PtK2F6 [No. 164], O_F defect, x_O = 8.33% by HSE06@PBE (remark: doubtful) => calculated largest energy gap near the Fermi level 2.288 eV
MgZn3S2Se2 [P3m1], (11-20) surface, 4.0 Å film by GGA-PBE => VBM depth below vacuum 6.14 eV
Sb2Te3 [No. 62], atomically thin sheet, 2 monolayers by LDA => electron affinity 4.37 eV
ZrTiO4 [Pmn21] by HSE06 => calculated energy band gap 4.94 eV [measured: ZrTiO4 (alloy, Pbcn): band gap = 3.65 eV (diffuse reflectance at room temperature)]
BN, atomically thin sheet, biaxially strained in-plane by +1.6% by GGA-PBEsol => electron affinity 1.42 eV
trigonal Te [P3121], (0001) surface, 8.0 Å film by PET-OMat-S (machine-learned potential) => surface energy σ 0.43 J m⁻²
rutile VO2(001) slab, 7.0 Å thick by PET-OMat-S (machine-learned potential) => surface energy σ 1.51 J m⁻²
InScO3 [No. 161] by MACE-MPA-0 (machine-learned potential) (remark: without LO-TO splitting) => highest phonon wavenumber at q = 0 (without LO–TO splitting) 606 cm^-1
Zr2CS MAX phase(11-20) slab, 6.8 Å thick by revPBE => work function 2.89 eV
CuCo [No. 166] by LDA => average DOS within approximately ±0.2 eV of the Fermi level 1.116 states/eV per atom, average electron speed at the Fermi level 3.096 10⁵ m/s, spin polarisation in the vicinity of the Fermi level -61.51 %, maximum atom-resolved spin moment 1.389 Bohr magnetons
NiRu(10-10) slab [No. 166], 5.3 Å thick by GGA-PBE => surface energy σ 2.50 J m⁻²
CuPt-ordered AlInP2(11-20) slab [No. 160], 6.0 Å thick by LDA (remark: doubtful: it includes the strain energy of another functional's geometry) => surface energy σ 0.98 J m⁻²
ZrO2 [No. 137], P_O defect, x_P = 6.25% by GGA-PBEsol => calculated largest energy gap near the Fermi level 1.463 eV, calculated E_LUMO − E_HOMO 0.205 eV [measured: undoped ZrO2 (tetragonal, P42/nmc): band gap = 5.8 eV]
La4Y2O9 [C2/m], (100) surface, 13.5 Å film by r²SCAN => electron affinity 1.84 eV
PbTe [P63/mmc], (010) surface, 7.7 Å film by HSE06 => VBM depth below vacuum 5.12 eV [measured: PbTe (Fm-3m): ionisation energy = 5 eV (photoemission threshold)]
θ-Al2O3 [C2/m], (100) surface, 11.6 Å film by PET-OMat-S (machine-learned potential) => surface energy σ 0.62 J m⁻² [measured: Al2O3 (phase not stated): mean surface energy = 0.905 J/m² (face)]
Sn2Hf, (0001)-oriented slab, thickness of about 13 Å, with substitution of the outermost Sn by Pb by GGA-PBE => average DOS within approximately ±0.2 eV of the Fermi level 0.723 states/eV per atom
CsI3(001) slab [No. 62], 15.1 Å thick by HSE06@PBE => electron affinity 3.82 eV
InTi3N4 [No. 221], S_N defect (next to 6 Ti), 1-in-16 replacement by LDA (remark: doubtful: it includes the strain energy of another functional's geometry) => substitutional energy 0.98 eV
Sn3HfSe8 [No. 166], P_Se defect (next to 3 Sn), 1-in-16 replacement by GGA-PBE (remark: doubtful) => average DOS within approximately ±0.4 eV of the Fermi level 0.312 states/eV per atom
AlB2-type YB2, C_B defect, -1% (0001) epitaxial strain, dopant fraction 1/16 by LDA (remark: doubtful: it includes the strain energy of another functional's geometry) => substitutional energy 0.56 eV
wurtzite ZnTe(10-10) slab, 11.1 Å thick by GGA-PBEsol => electron affinity 3.47 eV [measured: ZnTe (cubic, F-43m): electron affinity = 3.5 eV]
TiOHCl [No. 25], S_Cl defect, x_S = 25% by GGA-PBEsol => average DOS within approximately ±0.4 eV of the Fermi level 0.403 states/eV per atom, spin polarisation in the vicinity of the Fermi level 21.05 %, net spin magnetisation per cell 4.79 Bohr magnetons, maximum atom-resolved spin moment 0.905 Bohr magnetons
Mo3WS8 [No. 6], atomically thin sheet, 2 monolayers by LDA => calculated energy band gap 1.15 eV